{"formula": "PtF4 (platinum(IV) fluoride)", "sg": "Fdd2", "case": "(100) surface plane, 13.9 Å thick film", "xc": "GGA-PBEsol", "electron affinity χ [eV]": 7.65}
{"formula": "thortveitite-type indium pyrosilicate", "case": "(110) surface plane, 15.6 Å thick film", "xc": "PW91", "ionization potential [eV]": 7.24}
{"formula": "Ti2HfCN2", "sg": "P-3m1", "xc": "GGA-PBEsol", "lowest optical phonon frequency at Γ (imaginary shown as negative) [cm^-1]": 134.7}
{"formula": "HfZrCN", "sg": "R3m", "case": "(11-20) surface plane, 9.7 Å thick film", "xc": "GGA-PBEsol", "surface formation energy [J m⁻²]": 3.38}
{"formula": "WMoS3Se", "sg": "P3m1", "case": "substitutional Sb on the Mo site, 1 out of 4", "xc": "PBE+D3(BJ)", "highest spin moment of any atom [μ_B]": 0.200}
{"formula": "Te2Se", "sg": "C2", "case": "(100) surface plane, 10.8 Å thick film", "xc": "PBE+D3", "surface formation energy [J m⁻²]": 0.33}
{"formula": "TiWS4", "sg": "Cm", "xc": "optB88-vdW", "electronic DOS in a window of about ±0.4 eV centered on the Fermi energy [states/eV per atom]": 0.303}
{"formula": "HfSiC2", "sg": "Cm", "case": "substitutional Sc on the Hf site (site 1 of 2), 1 in every 8, with -1.5% equibiaxial strain parallel to (11-20) in the ordered crystal's frame", "xc": "MACE-MPA-0 (machine-learned potential)", "ΔE_sub [eV]": 0.66}
{"formula": "Sc2TiN3", "sg": "Immm", "xc": "GGA-PBE", "electronic DOS in a window of about ±0.4 eV centered on the Fermi energy [states/eV per atom]": 0.242, "isotropically averaged Drude plasma energy [eV]": 4.897, "product of resistivity and electron mean free path, averaged over directions [10⁻¹⁶ Ω m²]": 13.25, "ΔE_mix vs. Fm-3m TiN and Fm-3m ScN [meV per atom]": 3.023}
{"formula": "SnSi5C3Ge3", "sg": "Pm", "xc": "GGA-PBE", "a [angstrom]": 6.375, "unit-cell parameter b [angstrom]": 3.575, "unit cell dimension c [angstrom]": 8.599, "lattice parameter β (conventional cell) [degrees]": 90.83}
{"formula": "ScInN2", "sg": "P4/mmm", "xc": "GGA-PBE", "theoretical band gap [eV]": 0.64}
{"formula": "MgCdCl4", "case": "sheet", "xc": "vdW-DF2", "ionization potential [eV]": 8.25}
{"formula": "In5GaP6", "sg": "P3m1", "case": "neutral In self-interstitial, 36-atom cell, chemical potentials of the pure elements", "xc": "r²SCAN", "remark": "doubtful: it includes the strain energy of another functional's geometry", "formation energy [eV]": 3.32}
{"formula": "Ag3AsO4 (silver orthoarsenate)", "sg": "P-43n", "case": "substitutional Sn on the As site, 1 out of 4", "xc": "rev-vdW-DF2", "remark": "doubtful: it includes the strain energy of another functional's geometry", "ΔE_sub [eV]": 0.68}
{"formula": "In4AlGaAs2Sb4", "sg": "Cm", "xc": "PBE+D3(BJ)", "remark": "doubtful: it includes the strain energy of another functional's geometry", "formation energy from the elements [eV/atom]": -0.10}
{"formula": "W3Mo2", "sg": "C2/m", "case": "(110) surface plane, 12.6 Å thick film", "xc": "GGA-PBEsol", "vacuum work function [eV]": 4.33}
{"formula": "CsCl-type LaHg", "xc": "r²SCAN+rVV10", "remark": "doubtful", "electronic DOS in a window of about ±0.4 eV centered on the Fermi energy [states/eV per atom]": 1.065}
{"formula": "ZrO2", "sg": "Pca21", "case": "(100) surface, 8.0 Å film", "expt.": "bulk ZrO2 (monoclinic, P21/c): smallest direct gap 5.3 eV (electron energy loss spectroscopy)", "xc": "HSE06@PBE", "theoretical min. direct gap [eV]": 5.595}
{"formula": "Ba2LaSbO6", "sg": "C2/m", "case": "(010) surface, 9.1 Å film", "xc": "MACE-MPA-0 (machine-learned potential)", "surface formation energy [J m⁻²]": 1.23}
{"formula": "Ge2SeTe", "sg": "Cm", "case": "(010) surface, 10.1 Å film", "xc": "GGA-PBEsol", "surface formation energy [J m⁻²]": 0.40}
{"formula": "BNbO4", "sg": "I4_1/amd", "case": "neutral O-site vacancy, 36-atom cell, chemical potentials of the pure elements", "xc": "SevenNet-l3i5 (machine-learned potential)", "formation energy [eV]": 4.34}
{"formula": "SnSSe", "sg": "P3m1", "case": "2D slab, 3-layer slab", "xc": "PET-OMAD-S+D3(BJ) (machine-learned potential)", "cleavage energy [J m⁻²]": 0.58}
{"formula": "Sn2SiGe3", "sg": "P3m1", "case": "neutral Sn-site vacancy (site 1 of 4), cell size N_atoms = 36", "xc": "HSE", "theoretical energy gap between occupied and unoccupied states [eV]": 0.000, "highest spin moment of any atom [μ_B]": 0.002}
{"formula": "VMoN2", "sg": "P-3m1", "case": "(10-10) surface, 4.8 Å film", "xc": "r²SCAN", "vacuum work function [eV]": 4.59}
{"formula": "SnGeO4", "sg": "P2_1/c", "xc": "SevenNet-0 (machine-learned potential)", "formation energy from the elements [eV/atom]": -1.51}
{"formula": "Sc3InN4", "sg": "P4/mmm", "case": "(110) surface, 11.4 Å film", "xc": "GGA-PBE", "surface formation energy [J m⁻²]": 1.00}
{"formula": "beta-cobalt metal", "expt.": "Co (cubic close-packed (fcc), nanocrystalline, Fm-3m): ordered moment 1.8 μB (film, 21.6 nm, for Co, 300 K, SQUID magnetometry)", "xc": "GGA-PBE", "electronic DOS in a window of about ±0.4 eV centered on the Fermi energy [states/eV per atom]": 1.113, "spin polarization near E_F [%]": -61.89, "highest spin moment of any atom [μ_B]": 1.683}
{"formula": "InGaSeTe", "sg": "R3m", "xc": "MACE-MPA-0+D3(BJ) (machine-learned potential)", "isotropic shear modulus μ (Hill approximation) [GPa]": 16.78, "E_VRH [GPa]": 41.70, "c11 [GPa]": 56.41, "c12 [GPa]": 18.36, "c13 [GPa]": 12.38, "c33 [GPa]": 45.95}
{"formula": "In4GaAlN6", "sg": "P3m1", "xc": "GFN1-xTB (tight binding)", "c44 [GPa]": 26.56}
{"formula": "MoSiC2", "sg": "P3m1", "case": "(11-20) surface, 9.3 Å film", "xc": "r²SCAN+rVV10", "vacuum work function [eV]": 4.60}
{"formula": "Ta3V3B4", "sg": "P2/m", "case": "neutral vanadium-site vacancy (6-fold site), cell size N_atoms = 30", "xc": "GGA-PBEsol", "electronic DOS in a window of about ±0.4 eV centered on the Fermi energy [states/eV per atom]": 0.466}
{"formula": "GeBiTe2", "sg": "P2/m", "xc": "GGA-PBE", "remark": "doubtful: it includes the strain energy of another functional's geometry", "formation energy from the elements [eV/atom]": 0.00}